Computed values

tetragonal AlSc2InN4 in I4/mmm / DFT-PBEsol / a 4.429 Å / cell parameter along the c axis 8.865 Å
monoclinic GaAl2Sb2As in Cm, tin atom occupying an aluminum lattice site (Sn_Al), 1-in-10 replacement / DFT-r2SCAN / a 7.395 Å / b-axis lattice constant 12.80 Å / cell parameter along the c axis 4.314 Å / ⟨d⟩ from the doped site to its 4 NNs 2.781 Å / lattice volume change on a per-atom basis 2.289 %
YScN2 in P3m1, Mn substituting for Sc (site 3 of 3), 1 in 9 / DFT-PBE / a 3.320 Å / cell parameter along the c axis 16.21 Å / ⟨d⟩ from the doped site to its 6 NNs 2.213 Å / lattice volume change on a per-atom basis -1.703 %
tetragonal bismuth oxytelluride in I4/mmm / DFT-PBEsol / a 3.968 Å / cell parameter along the c axis 12.62 Å / density ρ 9.653 g/cm^3 / average distance from each atom to its closest neighbor 2.548 Å / minimum interatomic distance 2.335 Å [experiment: a = 3.98, c = 12.7 Å (tetragonal layered)]
FeB-type titanium monosilicide / DFT-PBE / a 6.533 Å / b-axis lattice constant 3.647 Å / cell parameter along the c axis 5.006 Å / density ρ 4.230 g/cm^3 / average distance from each atom to its closest neighbor 2.487 Å / minimum interatomic distance 2.406 Å [experiment: a = 6.55, b = 3.64, c = 4.99 Å (published cell of synthetic TiSi, on the paper's own axes), density = 4.32 g/cm³ (orthorhombic, theoretical density)]
Ga2AlN3 in P63mc, Pb substituting for Ga (site 1 of 2), 1 in 12 / DFT-PBE / a 3.219 Å / cell parameter along the c axis 15.73 Å / ⟨d⟩ from the doped site to its 4 NNs 2.280 Å / lattice volume change on a per-atom basis 3.300 %
ScIn2AlO6 in R3, Zn substituting for Al, 1 in 4 / DFT-PBE / a 5.352 Å / cell parameter along the c axis 14.27 Å / ⟨d⟩ from the doped site to its 6 NNs 2.100 Å / lattice volume change on a per-atom basis 1.662 %
monoclinic Sn2Si2CGe3 in Pm / DFT-PBEsol / a 5.558 Å / b-axis lattice constant 3.910 Å / cell parameter along the c axis 7.821 Å / β (conventional cell) 90.25 degrees